DFT (PBEsol) predicts that the (10-10) surface plane of La2Pd4CdPb (P-3m1) (8.1 Å thin film) has a work function φ of 3.50 eV.
DFT (PBEsol) gives the (001) surface plane of Pt2Mo-type VNi2 (7.5 Å thin film) a work function φ of 5.00 eV.
vdW-DF2 predicts that a free-standing 2D crystal of titanium(IV) sulfide (P-3m1) (4-layer) has a work function φ of 6.04 eV.
DFT (PBE) gives the (100) surface of HfIrSi2 (Pmn21) (12.1 Å film) a work function φ of 4.46 eV.
r2SCAN meta-GGA predicts that the (11-20) surface plane of ZrWC (P3m1) (7.9 Å thin film) has a work function φ of 3.29 eV.
Measurements on Co (P63/mmc) find a work function of 5 eV (UPS). DFT (PBE) gives the (001) surface of Co (Fd-3m) (4.3 Å film) a work function φ of 3.95 eV.
DFT (PBEsol) predicts that the (001) surface plane of lacunar spinel V4GaS8 (F-43m) (9.6 Å thin film) has a work function φ of 5.24 eV.
DFT-LDA predicts that a free-standing 2D crystal of InGa2Sb3Te9 (remark: doubtful) has a work function φ of 4.84 eV.
DFT (PBE) predicts that the (10-10) surface plane of NiAs-type SnCu (P63/mmc) (10.6 Å thin film) has a work function φ of 4.20 eV.
DFT (PBEsol) gives the (100) surface plane of silver indium diselenide (P4/nmm) (5.9 Å thin film) a work function φ of 4.80 eV.
DFT (PBEsol) predicts that the (100) surface plane of ScVB2 (Pmn21) (7.6 Å thin film) has a work function φ of 3.63 eV.
optB88-vdW predicts that the (100) surface plane of La3Sc (Imm2) (7.2 Å thin film) has a work function φ of 2.96 eV.
r2SCAN meta-GGA predicts that a neutral missing S atom (VS) (next to 2 Nb and 1 W) in a sheet of NbWS4 (36 atoms per supercell) (remark: doubtful) has a work function φ of 6.01 eV.
DFT (PBEsol) gives the (110) surface plane of MnCoSn2 (Fm-3m) (4.4 Å thin film) (remark: not the ground state) a work function φ of 4.59 eV.
WC gives the (001) surface plane of B20 manganese silicide (6.7 Å thin film) a work function φ of 4.21 eV.
DFT (PBE) predicts that the (010) surface plane of Cu2Al5 (P-1) (17.0 Å thin film) has a work function φ of 4.17 eV.
r2SCAN meta-GGA predicts that the (10-10) surface plane of AgPd2AuSn2 (P-3m1) (16.1 Å thin film) (remark: doubtful: the cells may differ in a second way, such as a distortion that only some of them made, so their differences needn't come from the stated change) has a work function φ of 4.64 eV.
DFT-LDA gives the (001) surface plane of PdNi (C2/m) (13.0 Å thin film) a work function φ of 5.24 eV.
revPBE gives the (010) surface plane of MoPt2-type VPt2 (5.7 Å thin film) a work function φ of 4.52 eV.
vdW-DF predicts that a free-standing 2D crystal of 1T-chromium ditelluride (1-layer) has a work function φ of 5.27 eV.
DFT (PBEsol) gives the (100) surface of RuCuAl4 (I422) (8.9 Å film) a work function φ of 4.34 eV.
DFT (PBEsol) gives the (10-10) surface plane of Co2NiSi6 (P-3m1) (13.1 Å thin film) a work function φ of 4.94 eV.
DFT (PBEsol) predicts that the (010) surface plane of Si4CGe3 (Cm) (9.2 Å thin film) has a work function φ of 4.85 eV.
DFT (PBE) predicts that the (10-10) surface of CV2 (P-3m1) (7.5 Å film) has a work function φ of 2.78 eV.